{"formula": "Cu(100) grown on MnPd(001)", "xc": "r2SCAN+rVV10", "W_sep [J/m^2]": 3.04, "shortest distance across the interface [Å]": 2.41, "contact potential difference Φ(Cu) − Φ(MnPd) [eV]": -0.0333}
{"formula": "Mo(110) grown on cubic BN(110)", "xc": "r2SCAN+rVV10", "shortest distance across the interface [Å]": 2.10, "interfacial dipole shift [eV]": -0.393}
{"formula": "Hf5Te4(110) contact on B4C(010)", "xc": "r2SCAN+rVV10 with HSE06 band edges", "remark": "this method failed a lab check: a barrier's change between two metals on one substrate", "n-SBH [eV]": 1.91, "p-SBH [eV]": 1.88}
{"formula": "TiAl(101) grown on Nb2AlC(0001)", "xc": "r2SCAN+rVV10", "W_sep [J/m^2]": 4.52, "shortest distance across the interface [Å]": 2.66, "contact potential difference Φ(TiAl) − Φ(Nb2AlC) [eV]": -0.405}
{"formula": "Zr(10-11) grown on MgO(100)", "xc": "r2SCAN+rVV10", "remark": "this method failed a lab check: work of separation", "W_sep [J/m^2]": 1.13}
{"formula": "MgBr2(0001) on P(010)", "xc": "r2SCAN+rVV10 with HSE06 band edges", "valence band discontinuity ΔE_v (positive if higher in MgBr2) [eV]": -3.31, "conduction band discontinuity ΔE_c (positive if higher in MgBr2) [eV]": 1.75}
{"formula": "Hf7SiO16", "sg": "F-43m, cubic", "xc": "r2SCAN", "total magnetic moment per atom [μB/atom]": 0.00}
{"formula": "CdSe/CdTe0.5Se0.5 heterostructure, coherently strained to (001)-oriented ZnTe", "xc": "HSE06 with spin–orbit coupling", "conduction band discontinuity ΔE_c (positive if higher in CdTe0.5Se0.5) [eV]": 0.286, "valence band discontinuity ΔE_v (positive if higher in CdSe) [eV]": -0.572, "theoretical bandgap of CdSe [eV]": 1.38, "theoretical bandgap of CdTe0.5Se0.5 [eV]": 1.10}
{"formula": "ferroelectric orthorhombic HfO2(210) grown on RbHoSe2(10-14)", "xc": "r2SCAN+rVV10", "W_sep [J/m^2]": 1.10, "shortest distance across the interface [Å]": 2.14, "interfacial dipole shift [eV]": 0.435}
{"formula": "TiO2(112) [I41/amd] grown on Bi2SiO5(100)", "xc": "r2SCAN+rVV10", "shortest distance across the interface [Å]": 2.02}
{"formula": "Fm-3m Al(110) on Fm-3m CdF2(110), fit 3", "xc": "r2SCAN+rVV10 with HSE06 band edges", "remark": "this method failed a lab check: a barrier's change between two metals on one substrate", "n-SBH [eV]": -0.0848, "p-SBH [eV]": 5.31}
{"formula": "perovskite CaSnO3(001) grown on BaSnO3(110)", "xc": "r2SCAN+rVV10", "W_sep [J/m^2]": 3.12, "shortest distance across the interface [Å]": 2.04, "interfacial dipole shift [eV]": -0.0253}
{"formula": "TaNi3(010) grown on AlSb(110)", "xc": "r2SCAN+rVV10", "remark": "this method failed a lab check: work of separation", "W_sep [J/m^2]": 3.03}
{"formula": "AlAs(110) grown on cubic CdS(110)", "xc": "r2SCAN+rVV10", "W_sep [J/m^2]": 1.62, "shortest distance across the interface [Å]": 2.30, "interfacial dipole shift [eV]": 0.118}
{"formula": "Sb(0001) contact on tetragonal ZrO2(101)", "xc": "r2SCAN+rVV10 with HSE06 band edges", "remark": "this method failed a lab check: a barrier's change between two metals on one substrate", "n-SBH [eV]": 1.57, "p-SBH [eV]": 4.12}
{"formula": "P63mc GaN(10-10) on P63/mmc GaS(0001)", "xc": "r2SCAN+rVV10 with HSE06 band edges", "valence band discontinuity ΔE_v (positive if higher in GaN) [eV]": -0.291, "conduction band discontinuity ΔE_c (positive if higher in GaN) [eV]": 0.631}
{"formula": "ZrSiO4(100) grown on rhombohedral GeTe(11-20)", "xc": "r2SCAN+rVV10", "W_sep [J/m^2]": 0.697, "shortest distance across the interface [Å]": 2.04, "interfacial dipole shift [eV]": -0.147}
{"formula": "Ru(0001) in contact with rutile-type GeO2(110)", "xc": "r2SCAN+rVV10", "separation between the metal and substrate slabs [Å]": 1.91}
{"formula": "V2W2Os", "sg": "I4/mmm", "case": "partner: MgO(001)", "xc": "r2SCAN+rVV10", "interfacial adhesion work with MgO(001) computed using r2SCAN+rVV10 [J/m^2]": 2.74}
{"formula": "Be3Ni2Zr", "sg": "Cmmm, orthorhombic", "case": "(201)-oriented surface, spin-unpolarized", "xc": "r2SCAN", "surface formation energy [J/m^2]": 2.32}
{"formula": "vertical PtSTe/WS2 heterostructure of monolayers", "xc": "r2SCAN+rVV10 with HSE06 band edges", "remark": "this method failed a lab check: barrier for holes", "valence band discontinuity ΔE_v (positive if higher in WS2) [eV]": -0.805}
{"formula": "CdBr2(0001) [4H polytype] on cubic CdS(111)B, lattice match 2", "xc": "r2SCAN+rVV10 with HSE06 band edges", "valence band discontinuity ΔE_v (positive if higher in CdBr2) [eV]": -2.42, "conduction band discontinuity ΔE_c (positive if higher in CdBr2) [eV]": -0.638}
{"formula": "V(110) in contact with YAlO3(100)", "xc": "r2SCAN+rVV10", "remark": "this method failed a lab check: a work of adhesion's change between two substrates", "W_sep [J/m^2]": 2.45, "W_ad (capped at 2γ_metal) [J/m^2]": 2.45, "Young–Dupré contact angle [°]": 99.4}
{"formula": "Pm-3m ScPd3(110) on F-43m ZnS(110)", "xc": "r2SCAN+rVV10", "shortest distance across the interface [Å]": 2.53, "interfacial dipole shift [eV]": -0.915}
{"formula": "V(110) in contact with LiTaO3(11−20)", "xc": "r2SCAN+rVV10", "remark": "this method failed a lab check: a work of adhesion's change between two substrates", "W_sep [J/m^2]": 2.77, "W_ad (capped at 2γ_metal) [J/m^2]": 2.77, "Young–Dupré contact angle [°]": 93.0}
{"formula": "R-3m RbNdS2(10-14) on R-3m RbHoSe2(10-14)", "xc": "r2SCAN+rVV10 with HSE06 band edges", "remark": "4f levels left out", "valence band discontinuity ΔE_v (positive if higher in RbNdS2) [eV]": -0.931, "conduction band discontinuity ΔE_c (positive if higher in RbNdS2) [eV]": -0.419}
{"formula": "Os on an In2AsP(001) substrate", "xc": "r2SCAN with HSE06 band edges", "remark": "this method failed a lab check: a barrier's change between two contacts on one III–V crystal; this method failed a lab check: a barrier's change between two nitrides or other such compounds on Si or Ge", "n-SBH [eV]": -0.0205, "p-SBH [eV]": 0.771}
{"formula": "Au2La4O9", "sg": "P-421c, tetragonal", "xc": "r2SCAN", "ρ [g/cm3]": 7.68, "formation energy with respect to competing phases [meV/atom]": 41, "atomization energy per atom [eV atom⁻¹]": 5.81}
{"formula": "MgIn2S4(100) grown on Bi2GeO5(100)", "xc": "r2SCAN+rVV10", "W_sep [J/m^2]": 0.991, "shortest distance across the interface [Å]": 1.94, "interfacial dipole shift [eV]": 0.231}
{"formula": "SrSe(100) grown on RuSi(100)", "xc": "r2SCAN+rVV10", "W_sep [J/m^2]": 1.02, "shortest distance across the interface [Å]": 2.68, "interfacial dipole shift [eV]": -1.24}
{"formula": "hexagonal ZnS(0001)A [4H polytype] grown on AgScSe2(10-10)", "xc": "r2SCAN+rVV10", "W_sep [J/m^2]": 1.13, "shortest distance across the interface [Å]": 2.39, "interfacial dipole shift [eV]": -0.995}
{"formula": "TeO3", "sg": "R32, rhombohedral", "observed": "TeO3 (R-3c): band gap = 3.1 eV (reanalysis of a published diffuse reflectance spectrum)", "xc": "HSE06", "theoretical minimum vertical gap between the valence and conduction bands [eV]": 2.35, "theoretical electronic band gap E_g with SOC included [eV]": 2.35}